Computed values

With vdW-DF-C09, we obtain for CoNiRu2Si8 in #160 a heat of formation of -0.4 eV atom⁻¹. Calculations on PtNi3Ge4 in P21/m with r2SCAN (remark: doubtful: it includes the strain energy of another functional's geometry) yield a heat of formation of -0.3 eV atom⁻¹. With LDA, we obtain for CuNiO2 in Pmmm (remark: doubtful: it includes the strain energy of another functional's geometry) a heat of formation of -0.8 eV atom⁻¹. With PBEsol, we obtain for nickel monoaluminide in #62 a heat of formation of -0.6 eV atom⁻¹. Experiment gives NiAl (Pm-3m) a formation enthalpy of -0.64 eV/atom (thermochemical measurement). With PBE, we obtain for InO3W in #221 (initialized in Pm-3m symmetry) a heat of formation of -1.6 eV atom⁻¹. With PBE+D3(BJ), we obtain for ordered In0.5Ga0.5Se in #186 a heat of formation of -0.5 eV atom⁻¹. Calculations on CaHfO6SrTi in #82 with PBE (remark: doubtful: it includes the strain energy of another functional's geometry) yield a heat of formation of -3.3 eV atom⁻¹. Calculations on ScRh6AsP3 in P-6 with PBEsol (remark: doubtful: it includes the strain energy of another functional's geometry) yield a heat of formation of -0.9 eV atom⁻¹. Calculations on GeLi2O6Te in #146 with SevenNet-l3i5 (machine-learned potential) yield a heat of formation of -1.5 eV atom⁻¹. Calculations on AlGa2InP4 in #6 with PET-OMAD-S (machine-learned potential) yield a heat of formation of -0.4 eV atom⁻¹. With PET-OMat-S (machine-learned potential), we obtain for NbTiGe2 in Pmmm a heat of formation of -0.3 eV atom⁻¹. With PBEsol, we obtain for Hf2N2O in Cmc21 a heat of formation of -2.0 eV atom⁻¹. Calculations on fluorite-type germanium oxide with LDA (remark: doubtful) yield a heat of formation of -1.4 eV atom⁻¹. In experiments on GeO2 (phase not stated), the formation enthalpy is -131.7 kcal/mol, or -1.904 eV/atom (298 K). Calculations on O4TiV in #26 with r2SCAN (remark: doubtful: it includes the strain energy of another functional's geometry) yield a heat of formation of -2.9 eV atom⁻¹. With PBE+U, we obtain for Co3LaO12Rh4 in #204 a heat of formation of -1.6 eV atom⁻¹. With MS2, we obtain for ordered CdSe0.5Te0.5 in #115 a heat of formation of -0.5 eV atom⁻¹. With PBE, we obtain for HfN3Ti2 in #15 a heat of formation of -1.7 eV atom⁻¹. Calculations on Mg7Sn in #187 with vdW-DF-cx yield a heat of formation of -0.1 eV atom⁻¹. Calculations on ZrSiGe2 in P3m1 with PBEsol (remark: doubtful: it includes the strain energy of another functional's geometry) yield a heat of formation of 0.3 eV atom⁻¹. Calculations on hafnium germanate in #115 with revPBE (remark: doubtful: it includes the strain energy of another functional's geometry) yield a heat of formation of -2.1 eV atom⁻¹. With MACE-MPA-0 (machine-learned potential), we obtain for ScYN2 in P4/mmm a heat of formation of -1.8 eV atom⁻¹. With MACE-MPA-0 (machine-learned potential), we obtain for AsCaFe2P in #107 a heat of formation of -0.7 eV atom⁻¹. With MACE-MPA-0 (machine-learned potential), we obtain for HfTaReZn in F-43m a heat of formation of -0.2 eV atom⁻¹. Calculations on ordered ZrSe0.5Te1.5 in #156 with rev-vdW-DF2 (remark: doubtful: it includes the strain energy of another functional's geometry) yield a heat of formation of -0.9 eV atom⁻¹. With r2SCAN, we obtain for Ta2Nb3VN6 in P3m1 (P3m1 order with 5% unlike pairs) a heat of formation of -1.3 eV atom⁻¹. With PBE, we obtain for SnSi5 in P3m1 a heat of formation of 0.1 eV atom⁻¹. With r2SCAN+rVV10, we obtain for AsB2N in #12 a heat of formation of -0.1 eV atom⁻¹. Calculations on AuIn2Sb3 in #164 with PBEsol yield a heat of formation of 0.0 eV atom⁻¹. With PET-OMat-S (machine-learned potential), we obtain for Cd3PbS4 in #38 a heat of formation of -0.5 eV atom⁻¹. Calculations on Cu2La2O6Sr in #139 with PBE+D3 yield a heat of formation of -2.3 eV atom⁻¹. With PBEsol, we obtain for CdHgSn2Te4 in #8 a heat of formation of -0.2 eV atom⁻¹. Calculations on pyrite-type zinc diselenide with PBE yield a heat of formation of -0.3 eV atom⁻¹.